orthorhombic InSbS₃ in Cmc2₁ / r2SCAN+D3(BJ)-ATM / average volume per atom 23.9 Å³ per atom
ZrAuAl2 in P4/mmm / PET-OMAD-S (machine-learned potential) / average volume per atom 17.1 Å³ per atom
MgCd3Hg2Se6 in P3m1 / GGA-PBEsol / lowest zone-center optical phonon frequency (negative if imaginary) 18.67 cm^-1
tetragonal AgIn₂AsS₂ in I4̄m2, at p = 1 GPa / MACE-MPA-0 (machine-learned potential) / average volume per atom 26.4 Å³ per atom
rhombohedral Sc₂YAl₂N₅ in R3m / HSE06 hybrid DFT / calculated bandgap 1.18 eV
hexagonal Ca₃NBi in P6₃/mmc / PBEsol+D3 / average volume per atom 23.7 Å³ per atom [experiment: Ca3NBi (Pm-3m): volume 23.36 Å³/atom (diffraction)]
orthorhombic MnCo₂Bi in Immm / HSE12s / calculated bandgap 0.00 eV
Mo3S3Se2Te in P3m1 / vdW-DF3-opt2 / average volume per atom 19.7 Å³ per atom
rhombohedral WZrTe₄ in R3m / r2SCAN+rVV10 / heat of formation -0.45 eV/atom
cubic WSnO₄ / HSE06 hybrid DFT / calculated bandgap 4.97 eV [experiment: band gap 2.7 eV (β (cubic), direct, approximate)]
monoclinic zirconium dioxide / r2SCAN meta-GGA / calculated bandgap 4.15 eV [experiment: band gap 5.5 eV]
hexagonal AuAg₄In₃ in P6̄m2 / HSE06 hybrid DFT / average volume per atom 20.8 Å³ per atom
tetragonal Cs₂SrZnI₂Br₄ in I4/mmm / vdW-DF-cx / lowest zone-center optical phonon frequency (negative if imaginary) -32.45 cm^-1
AlB2N3 in I-4m2, +0.75% biaxial strain in the (110) plane / r2SCAN meta-GGA / unit-cell parameter a 2.715 Å / unit-cell parameter c 11.98 Å / mass per unit volume 3.408 g/cm^3 / mean nearest-neighbour distance 1.654 Å / minimum first-shell coordination distance d_min of N 1.618 Å / distance from nitrogen to the furthest atom in its first coordination sphere 1.625 Å
trigonal W₂HfSi₂C₅ in P3m1 / r2SCAN meta-GGA / heat of formation 0.18 eV/atom
Zn3Se2Te in C222 / LC-ωPBE / calculated bandgap 6.50 eV
rhombohedral Ge₂ScSbSe₅ in R3m / optB86b-vdW (remark: doubtful: it includes the strain energy of another functional's geometry) / heat of formation -0.63 eV/atom
hexagonal InCu₃ in P6̄m2 / r2SCAN+SOC / heat of formation 0.24 eV/atom
CaBeSbH in P3m1 / PET-OMAD-S (machine-learned potential) / elastic stiffness c44 36.69 GPa / isotropic Poisson ratio (VRH) 0.226 / longitudinal sound velocity v_l (polycrystalline) 4.891 km s⁻¹ / transverse elastic wave velocity in the polycrystal 2.911 km s⁻¹ / Θ_D (elastic) 375.4 K
cubic CoSn₂ (cobalt distannide) in Fm3̄m, biaxially strained by -0.5% in the (001) plane / r2SCAN meta-GGA (remark: without LO-TO splitting) / ω_max(Γ) 188 cm^-1
tetragonal LaCuAl₃ in I4mm / DFT-LDA / average volume per atom 18.7 Å³ per atom
ilmenite-type NaNbO3 in R-3, -1% biaxial strain in the (0001) plane / GGA-PBEsol / lowest zone-center optical phonon frequency (negative if imaginary) 157.9 cm^-1 / mean high-frequency relative permittivity 3.999 / orientationally averaged refractive index in the long-wavelength limit 2.000 / optical birefringence (extraordinary minus ordinary) -0.414
cubic spinel germanium nitride, uniaxially strained by +1% along [001] / GGA-PBEsol / calculated minimum direct energy gap 2.046 eV
trigonal KLiZrF₆ in P312 / DFT-LDA (remark: doubtful) / reciprocal of the direction-averaged inverse hole effective mass 6.055 m0
hexagonal LuHBr₂ in P6₃/mmc / r2SCAN+D3(BJ) / average volume per atom 21.0 Å³ per atom
tetragonal Ir₄PdAuZn₆ in I4/mmm, uniaxially strained by -1% along [001] / PET-MAD-S 1.6 (machine-learned potential) / average volume per atom 13.9 Å³ per atom
monoclinic LaSeS in Cm / PET-OMat-S (machine-learned potential) / shear modulus (VRH average) 21.09 GPa / modulus of elasticity (Hill average) 54.31 GPa / maximum zone-centre vibrational frequency of the computational cell 385.5 cm^-1 / mixing enthalpy with respect to Immm LaSe₂ and Immm LaS₂ 16.03 meV/atom / isotropic Poisson ratio (VRH) 0.288 / longitudinal sound velocity v_l (polycrystalline) 3.803 km s⁻¹
monoclinic HfZrSb in C2/c / HSE06 hybrid DFT / heat of formation -0.66 eV/atom
orthorhombic NiCu in Pmma, lattice fixed to that of PtCu / r2SCAN+rVV10 / magnetic moment 0.29 μB/atom
Sc3C2 in R-3c / PET-OMat-S (machine-learned potential) / Θ_D (elastic) 562.1 K
tetragonal Zr₂AgGa in P4/mmm / r2SCAN+rVV10 / average volume per atom 18.9 Å³ per atom
hexagonal NbRh₂ in P6₃/mmc / GGA-PBEsol / room-temperature resistivity 66.1 micro-ohm cm